{"formula": "NiMnF4", "sg": "P-421m", "xc": "HSE06", "magnetic moment per atom [μB/atom]": 0.00}
{"formula": "RbLaF4", "sg": "I41/amd", "experimental value": "RbLaF4 (Pnma): volume = 16.84 Å³/atom (295 K, diffraction)", "xc": "r²SCAN", "average volume per atom [Å3/atom]": 18.1}
{"formula": "Hf3Ni4Sb4", "sg": "P-43m", "xc": "r²SCAN", "ΔH_f [eV atom⁻¹]": -0.65}
{"formula": "YI3", "sg": "R-3", "experimental value": "formation enthalpy = -147.4 kcal/mol, or -1.598 eV/atom (298 K)", "xc": "r²SCAN+rVV10", "ΔH_f [eV atom⁻¹]": -1.62}
{"formula": "TlAuCl2", "sg": "Cmme", "xc": "r²SCAN", "ρ [g/cm³]": 6.63, "ΔE vs. competing phases [meV atom⁻¹]": 28, "atomisation energy per atom [eV atom⁻¹]": 2.78}
{"formula": "K2NaMnF6", "sg": "I4/m", "xc": "r²SCAN+U", "average volume per atom [Å3/atom]": 14.2}
{"formula": "BaAl2O4", "sg": "P6322", "xc": "r²SCAN+U ΔSCF, scaled to measurement", "lowest Eu²⁺ 4f–5d absorption energy [eV]": 2.95, "photon energy of the Eu²⁺ 5d–4f luminescence [eV]": 2.35}
{"formula": "Mn2O3(OH)", "sg": "C2/m", "xc": "r²SCAN+U", "bulk modulus B [GPa]": 136}
{"formula": "CaU2WO10", "sg": "P1", "xc": "r²SCAN", "average volume per atom [Å3/atom]": 14.5}
{"formula": "K2CuScF6", "sg": "Fm-3m", "xc": "HSE06", "computed band-gap energy [eV]": 3.46}
{"formula": "Na2SrCo(PO4)2", "sg": "P21/c", "case": "element: Na", "xc": "r²SCAN", "average binding energy of the Na atoms [eV atom⁻¹]": 3.73, "average voltage for complete sodium deintercalation [V]": 3.73, "volume expansion on Na insertion, relative to the empty host [%]": 11.2, "energy of the fully Na-extracted structure relative to competing phases [meV atom⁻¹]": 37, "energy per unit mass of cathode active material vs. Na [Wh/kg]": 522}
{"formula": "K3Sb7", "sg": "P63mc", "xc": "HSE06", "computed direct band gap [eV]": 1.84}
{"formula": "CsSrLuCl6", "sg": "P312", "xc": "PBE", "ΔH_f [eV atom⁻¹]": -2.35}
{"formula": "Li5PS", "sg": "P4/mmm", "xc": "r²SCAN+rVV10", "computed band-gap energy [eV]": 1.84}
{"formula": "AlTeBr", "sg": "Pnma", "xc": "HSE06", "computed direct band gap [eV]": 3.69}
{"formula": "Y3SbSe6", "sg": "C2/m", "xc": "r²SCAN+rVV10", "ΔH_f [eV atom⁻¹]": -1.66}